Computed values

r²SCAN+rVV10 gives a neutral Pt-on-Pd antisite in PtPdS4 (P21/c) (24-atom cell) an average outward displacement of the defect's nearest neighbors of -0.014 Å and a maximum host-atom displacement of 0.023 Å.

DFT-r2SCAN gives Al2Rh3W (P4/mmm, No. 123) a unit-cell parameter a of 2.865 Å, a c-axis length of 9.967 Å, a D_calc of 11.09 g/cm3, an average nearest-neighbor distance of 2.589 Å and a minimum distance between any two atoms of 2.554 Å.

DFT (LDA) predicts that Sc2SbSe (R-3m, No. 166) has a density of states within about 0.4 eV of the Fermi energy of 0.493 states/eV per atom.

DFT-HSE06 predicts that a zinc dopant on a copper site in Cu2CaO4 (I41/a, No. 88) (1 in every 8 substituted) has a calculated width of the largest electronic gap close to EF of 1.352 eV, a calculated ε(lowest unoccupied) − ε(highest occupied) of 1.352 eV, a total magnetic moment per cell of 1 μB and a largest atomic spin magnetic moment of 0.189 μB.

DFT (LDA) predicts that a zinc dopant on an aluminum site (site 2 of 2) in AlKS2 (C2, No. 5) (1 in every 8 substituted) has a total magnetic moment per cell of 0.951 μB and a largest atomic spin magnetic moment of 0.154 μB.

r²SCAN+D3(BJ) predicts that MoWNbS6 (P3m1, No. 156) has a unit-cell parameter a of 3.224 Å and a c-axis length of 18.24 Å.

DFT-r2SCAN gives Co2PdAu6 (C2/m) a ΔHf of 0.05 eV atom⁻¹.

DFT-r2SCAN predicts that a neutral S vacancy (site 2 of 4) in a sheet of Hf3PtS8 (36-atom cell, from the pure elements) has a defect formation energy of 2.88 eV.

TM predicts that Ru2SrO6 (P-31m, No. 162) has a calculated VBM–CBM gap of 0.00 eV. When Ru2SrO6 (P-31m) is measured, the band gap is 0.4 eV (single crystal, 10 K, Ru L3 RIXS).

DFT-r2SCAN predicts that Cu2TaTiGe4 (P4mm, No. 99) has a density of states within about 0.4 eV of the Fermi energy of 0.232 states/eV per atom.

DFT-PBEsol gives BiCuSe2 (Pnma, No. 62) a ΔHf of -0.24 eV atom⁻¹. Experiment gives BiCuSe2 (phase not stated) a formation enthalpy of -105.9 kJ/mol (298 K, EMF).

MS1 gives a chlorine dopant on a selenium site in CuLaBaS2Se (Cmcm, No. 63) (1 in every 6 substituted) a calculated width of the largest electronic gap close to EF of 1.611 eV and a calculated ε(lowest unoccupied) − ε(highest occupied) of 0.000 eV.

r²SCAN-L predicts that the (11-20) surface of VCo2Si3 (R3m) (7.5 Å film) has a density of states within about 0.2 eV of the Fermi energy of 0.655 states/eV per atom.

r²SCAN+rVV10 predicts that a sheet of Ge2Sb2Se5 (P-3m1) (1 layer) has a cleaving energy of 0.31 J/m2.

PET-OMat-S (machine-learned potential) gives a sodium dopant on a niobium site in RhNb (P4/mmm, No. 123) (1 in every 16 substituted) an energy of substitution of 2.00 eV.

DFT-r2SCAN gives Hg4CdS2Se3(100) (I-4m2, No. 119) (4.3 Å thin film) an average nearest-neighbor distance of 2.536 Å, a slab thickness d between the centres of the outermost atoms of 2.831 Å and a minimum distance between any two atoms of 2.471 Å.

DFT-HSE06 gives a neutral chromium antisite on the titanium site in CrTi3Cu2S8 (R-3m, No. 166) (28-site supercell) (remark: not the ground state) a density of states within about 0.4 eV of the Fermi energy of 0.126 states/eV per atom and a largest atomic spin magnetic moment of 2.946 μB.

HISS predicts that the (100) surface plane of lanthanum vanadate (LaVO4) (P4/nbm, No. 125) (11.5 Å thin film) has a calculated VBM–CBM gap of 5.15 eV. When bulk LaVO4 (monoclinic monazite, P21/c) is measured, the band gap is 3.5 eV (powder).

DFT-PBEsol gives the (100) surface of Mg2SnSiP4 (I-4) (11.6 Å film) an EA of 3.91 eV.

DFT-PBEsol gives MgPb3S2Se2 (R3m) (remark: doubtful: the gap is so narrow that the bands may be inverted) a harmonic mean of the directional hole effective masses of 0.154 m_e.

DFT-PBEsol predicts that Zn3Ga2Sn3N8 (P-4) has a ΔHf of -0.15 eV atom⁻¹.

DFT-PBEsol predicts that a neutral Zn-on-Au antisite (next to 1 Zn) in Ba6PtAu2Zn (R3) (30-atom cell) has a density of states within about 0.4 eV of the Fermi energy of 0.842 states/eV per atom.

PET-OMat-S (machine-learned potential) gives a neutral silver antisite on the gallium site in GaInAg2Te4 (I-42m, No. 121) (32-site supercell, all Δμ = 0 relative to the elemental phases) a defect formation energy of 1.14 eV.

PBEsol+DMFT gives a neutral Ba vacancy (site 2 of 2) in Ba3HfFe2O9 (P-3m1) (30-atom cell) a largest local d moment surviving at long times in the paramagnet of 3.775 μB and a largest instantaneous d-shell moment m_inst of 3.909 μB.